DFT results

1. orthorhombic SnTe (Pnma): rev-vdW-DF2 heat of formation -0.28 eV atom⁻¹ [experiment: SnTe (Fm-3m): formation enthalpy -60.67 kJ/mol, or -0.3144 eV/atom (298 K, mass spectrometry of the vapour)]
2. orthorhombic ScP₅O₁₄ (Pnma), temperature: 300: Boltzmann equation in PBEsol phonon ⟨Γ/ω⟩ at 300 K (PBEsol, BTE) 2.98 %, interband tunnelling share of κ_lat at 300 K (Boltzmann equation, PBEsol functional) 38.95 %
3. AlSiCN (Pmn21), temperature: 900, bands: hse06, carriers: holes, doping: 19: perturbation theory (r2SCAN) electronic relative permittivity εel provided to AMSET 5.4
4. MgZn2Se3 (Cc): r2SCAN density ρ 4.55 g cm⁻³, energy above the lowest-energy combination of other phases 12 meV/atom, atomisation energy per atom 3.08 eV atom⁻¹
5. trigonal Sn₄Se₄Br (P3̄m1): r2SCAN+rVV10 cell volume per atom 28.2 Å³/atom
6. monoclinic BaMo₂O₄(AsO₄)₂ (P2₁/c): Boltzmann equation in r2SCAN wave-like tunneling fraction of the lattice thermal conductivity at 300 K from the Boltzmann transport equation with r2SCAN 19.99 %, lattice thermal conductivity anisotropy ratio κ_max/κ_min at 300 K (BTE, r2SCAN) 2.25, smallest eigenvalue of the κL tensor at 300 K (r2SCAN-BTE) 1.19 W m-1 K-1, mean ratio of phonon line width to phonon frequency at 300 K (DFT-BTE, r2SCAN) 2.35 %, Tr(κL)/3 (r2SCAN, T = 300 K) 1.76 W m-1 K-1
7. Ga2AlN3 (Cmc21), carriers: holes: full matrix elements in PBEsol, on HSE06's bands μh from full matrix elements 40 cm² V⁻¹ s⁻¹
8. rhombohedral RbTbTe₂ (R3̄m): r2SCAN cell volume per atom 37.7 Å³/atom